compound	symmetry	case	method	remark	result	lab value
CuNd3O	Cmcm, orthorhombic	-	r²SCAN	4f moments left out	net magnetization 0.05 μ_B/atom	-
pyrochlore Y2Ge2O7	Fd-3m	-	HSE06	-	calculated lowest direct bandgap 5.31 eV; calculated electronic band gap E_g with SOC included 5.19 eV	-
Hg7MoP12N	P63, hexagonal	-	r2SCAN+rVV10	-	volume per atom 20.8 Å³/atom	-
GaNiCoGe2	P3m1, trigonal	(10-10) surface plane, spin polarisation off	PBEsol	-	surface energy per unit area 1.07 J m⁻²	-
BiAl2SbO6	P4/m	-	r²SCAN	-	calculated band gap 2.13 eV	-
SrLi2SiO4	P3121, trigonal	-	an estimate of Ce³⁺'s light (PBEsol ΔSCF and a learned potential's force constants, scaled to measurement)	-	estimated Ce³⁺ 5d→4f emission energy 3.04 eV	-
AlGeSe	R-3m, rhombohedral	neutral V_Se	r2SCAN+rVV10	-	change in total cell magnetization due to one vacancy 0.00 μB	-
AlB2	P6/mmm, hexagonal	-	PBEsol	-	G 124 GPa; Young's modulus E 305 GPa	Young's modulus 500 GPa (single crystal, platelets, tensile, in platelet plane)